Computed values

Pb4SnTe5 (space group R-3m) by r²SCAN+rVV10 → volume 33.7 Å³ per atom
Ga2Al5P4Sb3 (space group R3m), under biaxial strain of +4.5% in the (11-20) plane, other dimensions fixed by SevenNet-l3i5 (machine-learned potential) → energy relative to the unstrained cell 40.35 meV/atom, mean in-plane stress, positive in tension 5.286 GPa
La2SiO5 (space group I4_1/amd) by mBEEF → volume 16.9 Å³ per atom
SrAuIn2Ge (space group I4mm), +0.5% uniaxial deformation along [110] by r²SCAN+SOC → volume 24.6 Å³ per atom
ordered Mg0.5Zn0.5S (space group I-42d), +2% uniaxial deformation along [110] by HISS → calculated smallest direct gap 4.421 eV, energy relative to the unstrained cell 1.893 meV/atom, uniaxial stress, positive in tension 1.437 GPa
RbCd2BO3BrCl (space group R3) by HISS → bulk modulus 25 GPa
Mg2AuRh (space group P4/mmm) by hybrid DFT (HSE06) (remark: doubtful: it includes the strain energy of another functional's geometry) → formation energy -0.65 eV per atom
Al2SiSe (space group I-42d) by DFT-PBEsol → elastic Debye temperature 383.6 K
HfZr3N (space group Pm-3m) by DFT-PBEsol → volume 18.2 Å³ per atom
Hf2TaNbGe2 (space group Immm) by OFR2 → density of states within about 0.4 eV of the Fermi level 0.480 states/eV per atom
SrCu2GeSi (space group I4mm) by PET-OMat-S (machine-learned potential) (remark: without LO-TO splitting) → highest zone-center phonon frequency 285 cm⁻¹
LaCu4In (space group F-43m) by DFT (r2SCAN) (remark: without LO-TO splitting) → highest zone-center phonon frequency 214 cm⁻¹
Ga3AsSe3Te3 (space group R3m) by optB86b-vdW → density of states within about 0.2 eV of the Fermi level 0.259 states/eV per atom
Zr3V3N4 (space group R32) by DFT (r2SCAN) → density 6.673 g/cm³, mean distance to the nearest neighbour 2.092 Å, lattice constant a 5.275 Å, lattice constant c 14.95 Å, mean distance from the V site to its 4 nearest neighbours 2.055 Å
Pb3CdSnS5 (space group R3m), -1% uniaxial deformation along [0001] by PET-OMat-S (machine-learned potential) (remark: without LO-TO splitting) → highest zone-center phonon frequency 239 cm⁻¹
SnCdSe2 (space group P6_3mc) by rVV10 → lowest optical phonon at the zone centre (negative if imaginary) 13.95 cm⁻¹
Ti2WNbC4 (space group P4mm) by DFT-PBEsol → density of states within about 0.2 eV of the Fermi level 0.351 states/eV per atom, shear modulus (Hill average) 210.6 GPa, Young's modulus (Hill average) 515.1 GPa, elastic constant C11 577.5 GPa, elastic constant C12 224.9 GPa, elastic constant C13 126.5 GPa
Li2AgAuSnS4 (space group I222) by DFT (LDA) → volume 19.7 Å³ per atom
ordered PtSe0.75S0.25 (space group I-42m) by PET-MAD-S 1.6 (machine-learned potential) → bulk modulus 112 GPa
PNO (space group P3_2) by DFT (r2SCAN) → static dielectric constant 7.0
CrZnAl2 (space group I-4m2) by DFT-PBEsol (remark: without LO-TO splitting) → highest zone-center phonon frequency 353 cm⁻¹
ordered Sn0.5Si0.25Ge0.25 (space group Imm2) by HSE12 → highest zone-centre vibration of the computed cell 376.8 cm⁻¹
Ba2PSbO6 (space group Fm-3m) by DFT (LDA) → volume 12.7 Å³ per atom
LuGaCO (space group R-3m) by DFT-PBEsol (remark: without LO-TO splitting) → highest zone-center phonon frequency 652 cm⁻¹
In5NP2As2 (space group R3m), at 1 GPa by HSEsol → volume 23.6 Å³ per atom
HfPd3 (space group Pm-3m) by DFT-PBEsol → density of states within about 0.4 eV of the Fermi level 0.440 states/eV per atom
BSb (space group P4_2/mnm) by hybrid DFT (HSE06) → calculated band gap 1.13 eV
CdSnF6 (space group Fm-3m) by MS1 → volume 18.7 Å³ per atom [experiment: CdSnF6 (R-3): volume = 15.06 Å³/atom (diffraction)]
Cd3HgZn2Te6 (space group P3m1) by DFT (r2SCAN) → calculated band gap 0.80 eV
CsNaTe (space group P-6m2) by vdW-DF-cx → mean electron effective mass 0.23 electron masses
ilmenite CdSnO3 (space group R-3), -1.5% uniaxial deformation along [11-20] by hybrid DFT (HSE06) → volume 12.9 Å³ per atom
Ga2AlPAs2 (space group P3m1), -0.75% (0001) biaxial strain by DFT (r2SCAN) → energy relative to the unstrained cell 1.523 meV/atom, mean in-plane stress, positive in tension -1.432 GPa